First-principles data

| formula | symmetry | case | theory | remark | result | lab value |
|---|---|---|---|---|---|---|
| delafossite AgScO2 | R-3m, #166 | - | HSE06 | - | calculated energy band gap 3.54 eV | optical gap 3.8 eV (powder, diffuse reflectance) |
| In2HfSiO7 | Cm | - | r2SCAN | - | a-axis lattice constant 6.610 Å; lattice parameter b 8.806 Å; unit-cell edge length c 5.212 Å | - |
| NiCuLaGe2 | Cmme, #67 | Al_Ge defect (5-fold site), 1/12 substitution | r2SCAN+SOC | - | mean density of states in a window of roughly ±0.4 eV centred on EF 0.431 states/eV per atom | - |
| BaPt4In6 | I-42m | (001) surface, 5.0 Å film | r2SCAN | - | ⟨dNN⟩ 2.729 Å; slab thickness between the outermost nuclei 4.232 Å; shortest nearest-neighbor distance 2.666 Å | - |
| PrAgPb | P63mc | (10-10) surface, 8.4 Å film | PBEsol+SOC | not the ground state | WF 4.34 eV | - |
| Mg6CdZnO8 | C2/m | neutral O vacancy (site 3 of 4), 32-atom cell, from the pure elements | r2SCAN+D4 | - | formation enthalpy 4.94 eV | - |
| Rh2UGe2 | P4/nmm, #129 | (1 0 0) surface, 4.1-Å-thick slab | rVV10 | not the ground state | WF 3.83 eV | - |
| Ca3ZnAl3Ge2 | P-62m | (10-10) surface, 18.1 Å film | MACE-MPA-0 (machine-learned potential) | - | specific surface energy 0.85 J m⁻² | - |
| Ag8Al3 | C2/m | - | EAM (force field) | - | compression modulus 99 GPa | - |
| ordered Ir2Si0.75Ge0.25 | Pm, #6 | - | MACE-MPA-0 (machine-learned potential) | - | compression modulus 331 GPa | - |
| K2SrThSe4 | P2/m | As substituting for Se (next to 3 K, 2 Sr and 1 Th), 1 in 16 | r2SCAN | - | a-axis lattice constant 7.700 Å; lattice parameter b 4.402 Å; unit-cell edge length c 8.045 Å; mean distance between the dopant and its 6 nearest neighbours 3.233 Å; change in average atomic volume 0.518 % | - |
| ordered InP0.25As0.75 | Pmn21, #31 | (1 1 0) surface, 8.3-Å-thick slab | r2SCAN | - | EA 4.10 eV | - |
| BaVS2O8 | R-3 | W substituting for V, 1 in 4 | DD-RSH-CAM | - | net spin magnetization integrated over the cell 11 μB; maximum atom-resolved spin moment 2.529 μB | - |
| δ-AuSn | P63/mmc | Ag substituting for Au, 12.5% Ag | AM05 | - | mean density of states in a window of roughly ±0.4 eV centred on EF 0.374 states/eV per atom | - |
| GaRh3Y2Ge4 | P-4m2, #115 | Ga_Rh^0 defect (4-fold site), supercell size: 30 atoms | HSE06 | - | mean density of states in a window of roughly ±0.4 eV centred on EF 0.321 states/eV per atom | - |
| LaF3 | P63/m | Zr substituting for La, 1 in 12 | optPBE-vdW | - | net spin magnetization integrated over the cell 1 μB; maximum atom-resolved spin moment 0.574 μB | - |
| ordered Ba0.5Sr1.5HfSe4 | Pm, #6 | - | MACE-MPA-0+D3(BJ) (machine-learned potential) | doubtful: the cell and its end members may not have kept one structure | E_mix (ref. Ba2HfSe4 and Sr2HfSe4, both P21/m) 10.57 meV atom⁻¹ | - |
| Pd3Ca2Sb | P63/mmc, #194 | (10-10) surface, 9.7-Å-thick slab | r2SCAN+SOC | - | WF 2.90 eV | - |
| ordered KTa0.75Nb0.25O3 | Im-3m, #229 | V_K^0 defect, 40-atom cell, chemical potentials of the pure elements | vdW-DF-C09 | doubtful: it includes the strain energy of another functional's geometry | formation enthalpy 5.11 eV | - |
| Ti3Si5C8 | Pm, #6 | B_Si defect (site 4 of 5), 1/10 substitution | r2SCAN | - | net spin magnetization integrated over the cell 1 μB; maximum atom-resolved spin moment 0.423 μB | - |
| CuBaSi | P-6m2, #187 | (11-20) surface, 8.2-Å-thick slab | r2SCAN | - | WF 2.83 eV | - |
| Y3PtZn3Si2 | P-62m | (10-10) surface, 5.9 Å film | HSE06 | - | WF 3.12 eV | - |
| Ga2RuMg | P21/c, #14 | - | LDA | - | mean density of states in a window of roughly ±0.4 eV centred on EF 0.417 states/eV per atom | - |
| Zn7S2Te5 | R3m, #160 | - | HSE06 | - | E_form -0.66 eV per atom | - |